First-principles data

- Zr2CrMnCo2 in Cmcm: DFT-PBEsol (remark: doubtful) lowest optical phonon at the zone centre (negative if imaginary) 80.44 cm⁻¹
- Cs2SnCl4I2 in I4/mmm: DFT-PBEsol elastic constant C33 11.65 GPa, elastic constant C44 6.27 GPa, Poisson's ratio (Hill average) 0.295, longitudinal speed of sound in a polycrystal 2.093 km/s, transverse speed of sound in a polycrystal 1.128 km/s, elastic Debye temperature 114.7 K
- PtCo₆Rh in No. 123: DFT-PBEsol volume 11.6 Å³ per atom
- AlAg₂NaF₆ in No. 225, at 1.5 GPa: hybrid DFT (HSE06) calculated band gap 4.38 eV
- Mo₂Se₃Te in No. 160: DFT (LDA) calculated band gap 0.52 eV; vs experimental value: Mo2Se3Te (alloy, P63/mmc): optical gap = 1.42 eV (1 layer, photoluminescence peak)
- Pd₃Ni in No. 129: PET-OMat-S (machine-learned potential) lowest optical phonon at the zone centre (negative if imaginary) 55.84 cm⁻¹
- RbAlP in C2/m, +1.6% uniaxial strain along [010], other dimensions held: hybrid DFT (HSE06) calculated smallest direct gap 1.570 eV, hole mass (harmonic mean over directions) 0.466 m_e, energy relative to the unstrained cell 1.474 meV/atom, uniaxial stress, positive in tension 1.150 GPa
- Sc5RhNi4 in P4/mmm: DFT-PBEsol formation energy -0.60 eV per atom
- CuLiN in No. 31: SevenNet-0 (machine-learned potential) (remark: doubtful: it relaxed to a cell whose proportions differ from the given one's by over 8%) volume 10.9 Å³ per atom
- Al₃Ta₂ in No. 63, at 10 GPa: DFT (r2SCAN) longest distance from Ta to its first shell of neighbours 3.017 Å, change in volume -5.514 %
- NbTa₃O₁₀ in No. 8, at 8 GPa: GLLB-SC (remark: doubtful: the cell's symmetry or starting geometry may have kept it from a lower structure) electron effective mass 1.41 electron masses
- Hg₂Mg₂S₃Se in No. 35: hybrid DFT (HSE06) volume 25.1 Å³ per atom
- La₄GeAsTe₂ in No. 10, -0.5% isotropic strain within the (010) plane: DFT (r2SCAN) longest distance from Te to its first shell of neighbours 3.306 Å, strain normal to the (010) plane 0.357 %
- LuBiC3N6 in R3, -2% biaxial strain in the (0001) plane: DFT (r2SCAN) (remark: doubtful) hole mass (harmonic mean over directions) 1.892 m_e
- PtSn4S8Se2 in P3m1: mBEEF (remark: doubtful: it includes the strain energy of another functional's geometry) formation energy -0.39 eV per atom
- Nb₂Ti₂CN in No. 156: vdW-DF-C09 (remark: doubtful: it includes the strain energy of another functional's geometry) formation energy -1.02 eV per atom
- cubic perovskite lanthanum aluminum oxide: hybrid DFT (HSE06) volume 10.8 Å³ per atom; vs experimental value: volume = 11.08 Å³/atom (diffraction)
- Ga₂Cu₂YBa in No. 164, -2.4% [1-100] uniaxial strain: DFT-PBEsol density of states within about 0.2 eV of the Fermi level 0.724 states/eV per atom, energy relative to the unstrained cell 2.911 meV/atom, uniaxial stress, positive in tension -1.896 GPa
- Gd2Si2O7 in C2/m: DFT (r2SCAN) magnetic moment 1.27 μB per atom
- In₃Fe₂ in No. 164: DFT-PBEsol lowest optical phonon at the zone centre (negative if imaginary) 84.73 cm⁻¹
- Sn₈La₂SrBa₅ in No. 139: HSE12 calculated band gap 0.00 eV
- TiZrAl₄O₁₀ in No. 38: DFT (LDA) (remark: doubtful: it includes the strain energy of another functional's geometry) formation energy -3.48 eV per atom
- CuAuTa in No. 129: optB88-vdW density of states within about 0.2 eV of the Fermi level 0.359 states/eV per atom
- Sc₅PSe₄ in No. 87, at 8 GPa: SCAN density of states within about 0.2 eV of the Fermi level 0.450 states/eV per atom